Within DFT (PBEsol), CsRbPtCl6 (space group F-43m) (at 2 GPa) (remark: without LO-TO splitting) is found to have a maximum zone-center phonon frequency (no LO-TO splitting) of 344 cm-1.
rock salt silicon carbide (space group Fm3̄m, No. 225) (+3% biaxial strain parallel to (001)) was studied in DFT (PBEsol) (remark: without LO-TO splitting), where its maximum zone-center phonon frequency (no LO-TO splitting) equals 572 cm-1. In the lab, unstrained SiC (3-layer polytype, F-43m) shows a highest zone-centre phonon of 795 cm⁻¹ (Raman).
CuAu-ordered Ga₀.₅Al₀.₅N (space group P4̄m2, No. 115) (uniaxially strained by -1.5% along [001]) was studied in revTPSS, where its strain-induced change in total energy equals 1.263 meV atom⁻¹ and its σ_uniaxial (tensile > 0) equals -2.288 GPa.
delafossite AgTaN₂ was studied in DFT (r2SCAN), where its crystal density equals 9.764 g cm⁻³, its average nearest-neighbor distance equals 2.098 Å, its lattice parameter a equals 3.142 Å, its unit cell dimension c equals 18.90 Å and its average nearest-neighbor distance at the 2-coordinate Ag site equals 2.098 Å. Experimentally, AgTaN2 (R-3m) has a = 3.141, c = 18.81 Å (powder).